Calculated properties

At the GGA-PBEsol level, a V_Sn^{×} center (next to 3 Ge and 1 Si) in Sn2GeSi9 in P3m1, trigonal (48-atom host supercell) shows a density of states within about 0.4 eV of the Fermi level of 0.177 states/eV per atom.

Experimentally, undoped Ag2CO3 (monoclinic, P21/m) has a band gap of 2.5 eV. At the DD-RSH-CAM level, an In_Ag center in monoclinic Ag2CO3 (1 of 12 replaced) shows a computed widest gap near the Fermi level of 2.931 eV and a computed gap between filled and empty levels of 2.931 eV.

At the MACE-MPA-0 (machine-learned potential) level, Pb3Se2S in Cmcm, orthorhombic shows a transverse speed of sound in a polycrystal of 1.598 km/s and an elastic Debye temperature of 172.2 K.

According to PET-MAD-S 1.6 (machine-learned potential), a Mg_In center (5-fold site) in In2Ag2Ca in Fmmm, orthorhombic (1 of 12 replaced) has a substitution energy of 0.39 eV.

At the LDA+U+SOC level, a Ta_Y center in tetragonal YC2 (1 of 8 replaced) shows a density of states within about 0.4 eV of the Fermi level of 0.259 states/eV per atom.

According to r²SCAN, a (110)-oriented CuNb2Ti surface in P4mm, tetragonal (d_slab = 6.9 Å) has a surface energy of 2.10 J/m2.

According to r²SCAN, a Ge_Sn center in SnTi3 in Pm-3m, cubic (1 of 8 replaced) has a lattice constant a of 4.135 Å, a mean distance from the doped site to its 12 nearest neighbours of 2.845 Å and a change in volume per atom of -1.419 %.

At the HSE level, a (001) thin film of Ga5Au2 (~10 Å thick, indexed on the ordered crystal's axes, outermost Au replaced by Ag) shows a density of states within about 0.2 eV of the Fermi level of 0.287 states/eV per atom.

In experiments on VScO4 (I41/amd), the volume is 11.72 Å³/atom (diffraction). According to HSE, zircon VScO4 has a volume of 11.7 Å³/atom.

At the GGA-PBEsol level, In2Cd4CuNaS8 in Amm2, orthorhombic shows a mean distance from Cu to its 4 nearest neighbours of 2.335 Å.

At the HSE level, a V_In^{×} center in InSc2MgN in P4/mmm, tetragonal (30-atom host supercell) shows a density of states within about 0.4 eV of the Fermi level of 0.295 states/eV per atom.

At the GGA-PBEsol level, a (10-10)-oriented Ga3ZnCo4 surface in R-3m, rhombohedral (d_slab = 5.8 Å) shows a surface energy of 2.35 J/m2.

Experiment gives Mg0.2Zn0.8O (alloy, Fm-3m) a smallest direct gap of 4.73 eV (film, abstract says band gap). At the TASK level, a (010)-oriented ordered Mg0.2Zn0.8O surface in Immm, orthorhombic (d_slab = 4.3 Å) shows a computed smallest direct gap of 2.686 eV.

At the HSE level, a (11-20)-oriented Zn2CaSrSi2 surface in P-3m1, trigonal (d_slab = 4.2 Å) shows an ionization energy of 3.00 eV.

At the BEEF-vdW level, a Sn_Sb center in Sc4AsSbBi2 in P2/m, monoclinic (1 of 4 replaced) shows a density of states within about 0.4 eV of the Fermi level of 0.271 states/eV per atom.

According to GGA-PBEsol, KCd2F5 in Immm has a computed smallest direct gap of 3.570 eV.

According to r²SCAN, an Ir_Ge center (site 2 of 2) in 4H-Ge (1 of 32 replaced) (remark: doubtful) has a net spin moment of the cell of 0.222 μB and a largest spin moment on one atom of 0.045 μB.

At the DD-RSH-CAM level, MgZn3Sn2SO7 in Cm (middle pair) shows a computed widest gap near the Fermi level of 3.863 eV and a computed gap between filled and empty levels of 3.863 eV.

According to MACE-MPA-0+D3(BJ) (machine-learned potential), a V_S^{×} center (site 3 of 5) in ordered Hf0.8Ti0.2S2 in P-3m1, trigonal (45-atom supercell, referenced to the pure elements) has a formation energy of 3.61 eV.

At the r²SCAN level, Cd substituting for Au (next to 5 Au and 6 Cu) in Au6Cu5 in Immm (1 in 18) shows a lattice constant a of 4.017 Å, a lattice constant b of 6.975 Å, a lattice constant c of 12.08 Å, a mean distance from the doped site to its 11 nearest neighbours of 2.822 Å and a change in volume per atom of 0.395 %.

According to r²SCAN, Re substituting for Ge in Ge2N2O in Cmc21 (25% Re) (remark: doubtful: two programs disagree under PBEsol) has a largest spin moment on one atom of 0.468 μB.

According to DFT-LDA, MoSSe in Pmma, orthorhombic (remark: doubtful: it includes the strain energy of another functional's geometry) has a formation energy of -0.92 eV/atom.

At the GGA-PBEsol level, a (10-10)-oriented ZnMn2C surface in P63/mmc, hexagonal (d_slab = 9.7 Å) shows a work function of 3.98 eV.

According to BEEF-vdW, ordered Sn0.5Ge0.5Se2 in P21/m, monoclinic (remark: doubtful: it includes the strain energy of another functional's geometry) has a formation energy of -0.17 eV/atom.

At the r²SCAN level, Al7Ta6 in R-3m, rhombohedral shows a lattice constant a of 5.114 Å, a lattice constant c of 27.64 Å, a density of 10.14 g/cm³, a mean distance to the nearest neighbour of 2.632 Å and a shortest distance between two atoms of 2.526 Å.

According to HSE03, an In_Au center (12-fold site) in Au5Pd5Sr2 in Pmmm, orthorhombic (1 of 10 replaced) has a density of states within about 0.4 eV of the Fermi level of 0.266 states/eV per atom.

According to PET-MAD-S 1.6 (machine-learned potential), Cd2BaLi2Ge2 in R-3m, rhombohedral has a lowest optical phonon at the zone centre (negative if imaginary) of 57.50 cm⁻¹.

At the r²SCAN+rVV10 level, a nanosheet of SbSe in C2/m, monoclinic (number of layers: 3) shows a work function of 4.81 eV.

According to MACE-MPA-0 (machine-learned potential), Cd8Rb3KCs4Sb4As4 in P1, triclinic has a formation energy of -0.40 eV/atom.

According to GGA-PBEsol, a Zn_Ga center in GaCoRhFe in F-43m, cubic (1 of 8 replaced) (remark: doubtful: the average over energy may be far from the value at the Fermi level itself, and can even change the other way) has a density of states within about 0.4 eV of the Fermi level of 0.682 states/eV per atom and a spin polarisation near the Fermi level of -45.73 %.

At the r²SCAN level, NiRuHfSi2 in I-4m2, tetragonal shows a volume of 14.3 Å³/atom.

According to r²SCAN-L, a N_i^{×} center in VB in Pnma, orthorhombic (supercell of 32 atoms, under vanadium-rich conditions) (remark: doubtful: it includes the strain energy of another functional's geometry) has a formation energy of 2.16 eV.